## CsHO in Cmc21
HSE06 results
atomic volume: 19 Å3/atom

## monoclinic BaSr$_{4}$N$_{2}$S$_{2}$ in C2/m
r2SCAN results
atomic volume: 26 Å3/atom

## cubic CaZrF$_{6}$, +1.6% biaxial strain parallel to (001)
rMS-RPBEl results
atomic volume: 21 Å3/atom

## 211 MAX phase V$_{2}$AlC, -1% biaxial strain parallel to (11$\bar{2}$0)
LDA results
atomic volume: 11 Å3/atom

## orthorhombic SnS in Pnma, at 4 GPa
PBEsol results
atomic volume: 22 Å3/atom
measured: SnS (Pnma) at ambient pressure: volume 24.31 Å³/atom (diffraction)

## orthorhombic ordered Zr$_{0.5}$Ti$_{0.5}$GeO$_{4}$ in Immm, at 5 GPa
r2SCAN+SOC results
atomic volume: 10 Å3/atom

## NiGe in P213
PBEsol results
atomic volume: 13 Å3/atom
measured: NiGe (Pnma): volume 13.40 Å³/atom (diffraction)

## rhombohedral Li$_{4}$NCl in R$\bar{3}$m, +1% biaxial strain parallel to (0001)
PBEsol results
atomic volume: 13 Å3/atom

## tetragonal Mo$_{2}$Ag$_{2}$Cu in I4mm, at 4 GPa
PBEsol results
atomic volume: 15 Å3/atom

## hexagonal WRu$_{3}$ in P6$_{3}$/mmc
WC results
atomic volume: 14 Å3/atom

## EuMn2P2 in P-3m1
PET-OMat-S (machine-learned potential) results
atomic volume: 17 Å3/atom

## NbTaB2 in Pmc21
LDA results
atomic volume: 11 Å3/atom

## monoclinic K$_{2}$Ag$_{2}$ThS$_{4}$ in C2/m
r2SCAN results
atomic volume: 25 Å3/atom

## cubic LuRu in Pm$\bar{3}$m
HSEsol+SOC results
atomic volume: 18 Å3/atom
measured: volume 18.45 Å³/atom (diffraction)

## BSi2As in I-42d
r2SCAN+D3(BJ) results
atomic volume: 16 Å3/atom

## trigonal CsLaS$_{2}$O$_{8}$ in P$\bar{3}$m1
BEEF-vdW results
atomic volume: 21 Å3/atom
measured: CsLaS2O8 (P21/c): volume 15.53 Å³/atom (diffraction)

## RbAgGaF6 in C2
SCAN+rVV10 results
atomic volume: 17 Å3/atom

## PbGe7 in R3
PET-OMat-S (machine-learned potential) results
atomic volume: 24 Å3/atom

## BaSrSn in F-43m
HSE12 results
atomic volume: 47 Å3/atom

## rhombohedral AlB$_{4}$N$_{3}$P$_{2}$ in R3m, -3% biaxial strain parallel to (0001)
r2SCAN results
atomic volume: 9 Å3/atom

## rhombohedral LiIrBiAsO$_{6}$ in R3
r2SCAN results
atomic volume: 12 Å3/atom

## BaIrRhO6 in P312, -0.5% uniaxial strain along [0001]
SevenNet-0 (machine-learned potential) results
atomic volume: 15 Å3/atom

## SrPdAs in I41md
PBEsol results
atomic volume: 23 Å3/atom

## Bi3GaO in Pm-3m
MACE-MPA-0 (machine-learned potential) results
atomic volume: 26 Å3/atom